First-principles data

NiTe, (11-20) slab, about 8 Å thick, with selenium in place of the outermost tellurium by GGA-PBE → work function Φ 4.8 eV
Ce2BiO2 [I4/mmm], (101) surface, 7.6 Å film by GGA-PBEsol → work function Φ 2.1 eV
(11-20)-oriented AgAl surface [#166], 10.2 Å thick layer by GGA-PBEsol → work function Φ 4.3 eV
AgCoNiAl3 [P3m1], (11-20) surface, 6.3 Å film by r²SCAN → work function Φ 4.8 eV
(100)-oriented SrAl4 surface [#139], 13.2 Å thick layer by r²SCAN → work function Φ 3.7 eV [measured: SrAl4 (body-centred tetragonal, I4/mmm): work function = 3.05 eV (film, (001) face, UPS secondary electron cutoff)]
FePTe3 [#12], ultrathin sheet, thickness of 2 layers by optB88-vdW (remark: doubtful) → work function Φ 4.7 eV
Y3Si2I [P-3m1], (11-20) surface, 6.2 Å film by GGA-PBEsol → work function Φ 3.5 eV
(101)-oriented ScMo2Ga4 surface [#139], 4.1 Å thick layer by GGA-PBE → work function Φ 4.6 eV
(10-10)-oriented Ti3CN2 surface [#164], 7.9 Å thick layer by GGA-PBE → work function Φ 3.9 eV
(110)-oriented B2 PdIn surface, 13.8 Å thick layer by GGA-PBEsol → work function Φ 4.6 eV
FeNiB2 [P21/m], (010) surface, 4.5 Å film by GGA-PBEsol (remark: doubtful) → work function Φ 5.3 eV
MoReS3Se [#6], ultrathin sheet, 1 monolayer by PBE+D3(BJ) (remark: doubtful) → work function Φ 4.6 eV
(001)-oriented In surface [#139], 11.3 Å thick layer by r²SCAN → work function Φ 4.1 eV [measured: In (I4/mmm): work function = 4.12 eV]
PdAu, (11-20) slab, slab thickness ca. 7 Å, Miller indices {110} referred to the underlying cubic lattice by r²SCAN → work function Φ 4.9 eV
(110)-oriented Ni2ZnGa surface [#123], 4.0 Å thick layer by GGA-PBEsol → work function Φ 4.7 eV
HfNbO4 [P21/c], (001) surface, 8.0 Å film by GGA-PBE → work function Φ 3.5 eV
(010)-oriented ordered Zr0.5Ti0.5N surface [#59], 8.8 Å thick layer by r²SCAN → work function Φ 2.3 eV
PdTaNbS6 [#8], ultrathin sheet, thickness of 2 layers by rev-vdW-DF2 → work function Φ 5.8 eV
Ni2SiGe [Pmc21], (010) surface, 11.5 Å film by GGA-PBE → work function Φ 4.4 eV
(100)-oriented BaAg2As2 surface [#139], 9.0 Å thick layer by GGA-PBEsol → work function Φ 3.5 eV
CoFe [Cmmm], (100) surface, 9.7 Å film by GGA-PBEsol → work function Φ 4.2 eV
BaPd2SbBi [Pmm2], (010) surface, 17.1 Å film by GGA-PBEsol → work function Φ 3.5 eV
Ni2AuSn [Cmcm], (001) surface, 4.3 Å film by GGA-PBEsol → work function Φ 4.7 eV
(100)-oriented tetragonal YC2 surface [#139], 9.1 Å thick layer by GGA-PBEsol → work function Φ 3.3 eV
HfTe2 [#164], ultrathin sheet, 1 monolayer by SCAN → work function Φ 4.8 eV
Hf2SSeTe2 [Cm], sheet, 1 layer by r²SCAN+rVV10 → work function Φ 4.9 eV
(11-20)-oriented AlCu surface [#166], 5.6 Å thick layer by GGA-PBE → work function Φ 4.0 eV
(11-20)-oriented delafossite PtCoO2 surface, 5.7 Å thick layer by WC → work function Φ 4.9 eV
(100)-oriented TiVO4 surface [#119], 7.5 Å thick layer by GGA-PBEsol → work function Φ 4.7 eV
3R-NbSe2 [#160], ultrathin sheet, thickness of 4 layers by PBE+D3(BJ) → work function Φ 5.5 eV [measured: NbSe2 (P63/mmc): work function = 5.9 eV]
(100)-oriented ordered Ta0.5Nb0.5N surface [#44], 7.2 Å thick layer by GGA-PBEsol → work function Φ 4.8 eV
(010)-oriented GeC5Si2 surface [#8], 7.5 Å thick layer by LAK → work function Φ 5.0 eV